Computed values

LiAl(PO4)F (P-1) was studied in DFT-HSE06, where its calculated electronic band gap equals 8.14 eV.

Within r2SCAN+U shifted to the HSE06 gap, hexagonal Zn2V3O8 (#186) is found to have a n∞ of 2.37, a clamped-ion dielectric permittivity ε(∞) of 5.61, a n at 589 nm of 2.62, a Δn(λ → ∞) of 0.335, a birefringence value (Δn) at λ = 589 nm of 0.526 and a direct absorption onset at α = 1 μm⁻¹ of 2.41 eV.

orthorhombic SnTe2Se (#63) was studied in DFT-HSE06, where its calculated Eg^SOC equals 0.00 eV.

Within DFT-r2SCAN, tetragonal ScMgNi2 (#123) is found to have an EFG Vzz (Sc) of 0.35 ×10²¹ V/m², a Sc-site field-gradient asymmetry parameter of 0.00, an absolute value of eQV_zz/h at the scandium nucleus of 1.84 MHz, a highest Sc NQR frequency of 0.395 MHz, an EFG Vzz (Mg) of 0.00 ×10²¹ V/m² and an EFG Vzz (Ni) of -0.78 ×10²¹ V/m².

Within DFT-r2SCAN, orthorhombic KMnScS3 (#63) is found to have an average Bader charge of K of 0.84 e, an average Bader charge of Mn of 1.11 e, an average Bader charge of Sc of 1.86 e and an average Bader charge of S of -1.27 e.

Within DFT-r2SCAN, monoclinic SrPtH3 (#15) is found to have an effective mass of holes at 7° to the a-axis of 0.53 mₑ, a hole effective mass at 7° from the normal to the ab plane of 2.1 mₑ and a mh* along b of 5.9 mₑ.

Within DFT-r2SCAN, hexagonal LaCuZn4 (#187) is found to have an average Bader charge of La of 1.40 e, an average Bader charge of Cu of -0.40 e and an average Bader charge of Zn of -0.25 e.

beta-Li3TaO4 (#15) was studied in GW (G₀W₀@r2SCAN), where its calculated direct gap Eg^dir equals 7.28 eV, its quasiparticle weight at the valence band maximum equals 0.78, its Z_CBM equals 0.82, its calculated Eg^SOC equals 7.15 eV and its calculated smallest same-k valence-to-conduction gap with SOC equals 7.24 eV. As measured, it has a smallest direct gap of 4.85 eV (diffuse reflectance).